DFT results

PBEsol predicts that MoAu$_5$ (P2/m) ((001)-plane biaxial strain: +0.8%) has a total magnetic moment per atom of 0.00 Bohr magnetons per atom.
WC gives HgPb$_3$Se$_2$Te$_2$ (Cmmm) (+2.4% biaxial (010) strain at constant perpendicular cell length) a calculated band-gap energy of 0.00 eV.
r2SCAN+rVV10 predicts that BaIn$_2$ (Imma) has a cell volume per atom of 31.9 Å³ per atom.
r2SCAN predicts that Cu$_3$Sn (P6$_3$/mmc) (shear strain of +3% between the [0001] and [11$\bar{2}$0] directions) has a mean nearest-neighbour distance of 2.591 Å, a distance from copper to the closest atom in its first coordination shell of 2.556 Å and a longest center-to-vertex distance in the Cu coordination polyhedron of 2.970 Å.
PET-MAD-S 1.6+D3(BJ) (machine-learned potential) predicts that C$_4$H$_5$BrClN$_3$ (P$\bar{1}$) has a cell volume per atom of 11.7 Å³ per atom. Measurements on C4H5BrClN3 (P-1) find a volume of 11.97 Å³/atom (158 K, diffraction).
r2SCAN gives CdAl$_4$Sb$_4$Se (R3m) an electron effective mass m* of 0.15 mₑ.
PBEsol+DMFT predicts that CuAs2O6 (P-1) (-2.4% uniaxial strain along [010]) has a maximum dynamically screened moment of a d shell in the paramagnetic state of 0.843 μ_B and a largest instantaneous d-shell magnetic moment of 0.933 μ_B.
PBEsol predicts that Cs2PdHgBr6 (I4/mmm) (-2% uniaxial strain along [100]) has a strain energy per atom of 0.682 meV atom⁻¹ and a σ (uniaxial, tension positive) of -0.337 GPa.
PET-OMAD-S (machine-learned potential) predicts that Ga$_2$Al$_4$N$_3$As$_3$ (Cm) (remark: doubtful: this method may have relaxed the cell to another structure than the given one; without LO-TO splitting) has a highest phonon wavenumber at q = 0 (without LO–TO splitting) of 691 cm⁻¹.
HSE06 predicts that Ba$_2$PtNi$_3$ (R$\bar{3}$m) has a bulk modulus K of 82 GPa.
r2SCAN predicts that TiAuNiGa (F$\bar{4}$3m) has a mass per unit volume of 10.62 g/cc, a mean nearest-neighbour distance of 2.667 Å, a lattice parameter a of 6.158 Å and an average distance from the Au site to its 8 nearest neighbors of 2.667 Å.
HSE06 predicts that Ba$_5$BiSbO$_2$ (Cm) has a calculated smallest valence-to-conduction band gap at the same k-point of 1.574 eV.